Simulation summary

Task: estimate the rev-vdW-DF2 result for B2O3 (No. 167).
Answer: mean atomic volume 10 Å³/atom
When B2O3 (P3121) is measured, the volume is 9.05 Å³/atom (diffraction).